orthorhombic Rb2Li2ZnCdSe4 (space group C222), lattice fixed to that of Rb2Li2MgZnSe4 by r²SCAN+D3(BJ)-ATM => calculated energy gap 2.35 eV
tetragonal Na2TlNbO4 (space group I-42m), -3% biaxial (001) strain at constant perpendicular cell length by hybrid DFT (HSE06) => calculated energy gap 4.42 eV
tetragonal SrNbNO2 (space group P4mm) by hybrid DFT (HSE06) => calculated energy gap 3.25 eV [measured: SrNbNO2 (alloy, I4/mcm): band gap = 1.9 eV (optical absorption edge)]
β-gallium(III) oxide, +2% biaxial (001) strain at constant perpendicular cell length by DFT (LDA) => calculated energy gap 1.90 eV [measured: unstrained Ga2O3 (C2/m): band gap = 4.9 eV (bulk)]
triclinic BiSb3P4S4 (space group P1) by M06-SX => calculated energy gap 1.68 eV
NbAs (space group I41md), +5.4% shear strain between [100] and [001] by hybrid DFT (HSE06) => calculated energy gap 0.00 eV [measured: unstrained NbAs (I41md): band gap = 0 eV (a metal, no gap)]
orthorhombic HfTiGe4 (space group Amm2) by LDA (VWN) => calculated energy gap 0.00 eV
AlVO4 (space group F-43m) by MS2 => calculated energy gap 3.66 eV